First-principles data

the Ir-Ag-Rh compound Ir₈Ag₅Rh (Amm2, no. 38) was studied in BEEF-vdW (remark: doubtful: it includes the strain energy of another functional's geometry), where its formation energy from the elements equals 0.27 eV/atom.
CoPdNi2 (P3m1) was studied in HSE06 hybrid DFT (remark: doubtful: it includes the strain energy of another functional's geometry), where its formation energy from the elements equals -0.07 eV/atom.
Within DFT (PBEsol), RbK₃Te₂Br₈I₄ (Pm, no. 6) is found to have a formation energy from the elements of -1.10 eV/atom.
KAlS₂ (potassium aluminum sulfide) (C2/c, no. 15) was studied in r2SCAN meta-GGA, where its formation energy from the elements equals -1.50 eV/atom.
Within r2SCAN+rVV10, Mg₂Ge₂Se₂STe₃ (Cm, no. 8) (remark: doubtful: it includes the strain energy of another functional's geometry) is found to have a formation energy from the elements of -0.45 eV/atom.
Within SevenNet-l3i5 (machine-learned potential), the Fe-Pt-Pd-Ni compound Fe₂Pt₂PdNi (Cm, no. 8) is found to have a formation energy from the elements of -0.18 eV/atom.
Within vdW-DF-C09, HfCoGe (hafnium cobalt germanide) (Pnma, no. 62) (remark: doubtful: it includes the strain energy of another functional's geometry) is found to have a formation energy from the elements of -0.70 eV/atom.
the Ba-Sr-Pd-Cd compound Ba₅SrPd₄Cd₄ (C2/m, no. 12) was studied in DFT (PBEsol) (remark: doubtful: it relaxed to a cell whose proportions differ from the given one's by over 8%), where its formation energy from the elements equals -0.40 eV/atom.
Within DFT-LDA, the Ta-Rh compound TaRh (P4/mmm, no. 123) (remark: doubtful: it includes the strain energy of another functional's geometry) is found to have a formation energy from the elements of -0.47 eV/atom.
Pb2Ca2SbBiS (I4mm) was studied in HSE06 hybrid DFT, where its formation energy from the elements equals -0.70 eV/atom.
the Co-Al compound CoAl (P2₁3, no. 198) was studied in r2SCAN meta-GGA, where its formation energy from the elements equals -0.34 eV/atom. When CoAl (CsCl type, Pm-3m) is measured, the formation enthalpy is -26.4 kcal/mol, or -0.572 eV/atom.
Within r2SCAN meta-GGA, Mg2ZnN2 (C2/m) is found to have a formation energy from the elements of -0.60 eV/atom.
Within optPBE-vdW, HgZn4S3Te2 (Cm) (remark: doubtful: it includes the strain energy of another functional's geometry) is found to have a formation energy from the elements of -0.58 eV/atom.
Ca₆HfO₈ (calcium hafnium oxide) (Fm-3m, no. 225) was studied in r2SCAN meta-GGA, where its formation energy from the elements equals -3.40 eV/atom.
GaAl4As5 (I-4m2) was studied in vdW-DF3-opt2 (remark: doubtful: it includes the strain energy of another functional's geometry), where its formation energy from the elements equals -0.46 eV/atom.
the Zr-Ta-Rh compound Zr₂Ta₂Rh (I4/mmm, no. 139) was studied in MACE-MPA-0 (machine-learned potential), where its formation energy from the elements equals -0.33 eV/atom.
ScS (scandium sulfide) (P6₃/mmc, no. 194) was studied in PET-OMat-S (machine-learned potential), where its formation energy from the elements equals -1.83 eV/atom. Measurements on ScS (Fm-3m) find a formation enthalpy of -413 kJ/mol (powder, 298 K, mass-loss Knudsen effusion).
Within DFT (PBEsol), Sr₂CaGa₂Ge₂ (strontium calcium gallium germanide) (Immm, no. 71) is found to have a formation energy from the elements of -0.61 eV/atom.
the Co-Pt-Ni compound CoPt₃Ni₃ (R3m, no. 160) was studied in r2SCAN meta-GGA (remark: doubtful: it includes the strain energy of another functional's geometry), where its formation energy from the elements equals -0.02 eV/atom.
Within r2SCAN+SOC, TiTaB3 (Cmcm) (remark: doubtful: it includes the strain energy of another functional's geometry) is found to have a formation energy from the elements of -1.01 eV/atom.
the Ca-Zn-In compound CaZnIn₄ (Cmcm, no. 63) was studied in HSE06 hybrid DFT (remark: doubtful: it includes the strain energy of another functional's geometry), where its formation energy from the elements equals -0.22 eV/atom.
Co₈AlB₃ (cobalt aluminum boride) (P422, no. 89) was studied in DFT (PBEsol), where its formation energy from the elements equals -0.17 eV/atom.
A sheet of Sb2S2Te (R3m) (1 layer) was studied in SevenNet-0+D3(BJ) (machine-learned potential), where its formation energy from the elements equals -0.22 eV/atom.
Zr₃Ni₄Ge₄ (zirconium nickel germanide) (Immm, no. 71) was studied in r2SCAN meta-GGA, where its formation energy from the elements equals -0.77 eV/atom.